Pb2CaNP (space group #123) by HSE06 (remark: doubtful: it includes the strain energy of another functional's geometry) → formation energy 0.11 eV per atom
Lu3ScO6 (lutetium scandium oxide) (space group #148) by r²SCAN-L (remark: doubtful: it includes the strain energy of another functional's geometry) → formation energy -3.76 eV per atom
rock-salt TaC (space group Fm-3m) by LDA → formation energy -0.68 eV per atom [lab value: formation enthalpy = -143.6 kJ/mol (298 K)]
Y4ScSb5 (yttrium scandium antimonide) (space group #87) by PBEsol → formation energy -1.14 eV per atom
Cd3SeTe2 (space group Immm) by AM05 → formation energy -0.33 eV per atom
CdZn3Se3Te (space group #44) by r2SCAN → formation energy -0.73 eV per atom
Ta2WS2Se4 (space group #156) by HSE06+D3(BJ) (remark: doubtful: it includes the strain energy of another functional's geometry) → formation energy -0.87 eV per atom
hexagonal Ni2In (space group #194) by PBEsol → formation energy -0.04 eV per atom
Sc2TaC2 (scandium tantalum carbide) (space group #15) by r2SCAN → formation energy -0.78 eV per atom
Lu2SSe2 (space group C2) by WC (remark: doubtful: it includes the strain energy of another functional's geometry) → formation energy -1.86 eV per atom
In2Al2SeS3 (space group #12) by vdW-DF3-opt2 (remark: doubtful: it includes the strain energy of another functional's geometry) → formation energy -0.83 eV per atom
Cr3Te2Se2 (space group #12) by r2SCAN → formation energy -0.59 eV per atom
C6H14Cl4CoP2 (space group #14) by SevenNet-0+D3(BJ) (machine-learned potential) → formation energy -0.37 eV per atom
K2Li2MoO4 (potassium lithium molybdenum oxide) (space group #12) by PBEsol → formation energy -1.75 eV per atom
Na2Li2MoO4 (sodium lithium molybdenum oxide) (space group #12) by r2SCAN → formation energy -1.93 eV per atom
Al3In4N4P3 (space group Imm2) by r²SCAN+rVV10 → formation energy -0.41 eV per atom
AgBiSiSe4 (space group #82) by PET-OMAD-S (machine-learned potential) → formation energy -0.25 eV per atom
In3Se (indium selenide) (space group #139) by PBEsol+SOC (remark: doubtful: it includes the strain energy of another functional's geometry) → formation energy -0.10 eV per atom
TiNi3 (space group Pmmn) by r2SCAN → formation energy -0.41 eV per atom [lab value: TiNi3 (P63/mmc): formation enthalpy = -168.8 kJ/mol (298 K, direct synthesis calorimetry)]
Cu2ZnTiS2Se2 (space group #40) by PBEsol → formation energy -0.60 eV per atom
WMo4C3 (tungsten molybdenum carbide) (space group #140) by PBEsol → formation energy 0.33 eV per atom
Hf2OCl5 (space group #139) by r2SCAN → formation energy -2.19 eV per atom
Hf3PtS8 (hafnium platinum sulfide) (space group #164) by r²SCAN+D3(BJ) → formation energy -1.55 eV per atom
FeRh4AuGa2 intermetallic (space group #123) by r2SCAN (remark: doubtful: it includes the strain energy of another functional's geometry) → formation energy -0.38 eV per atom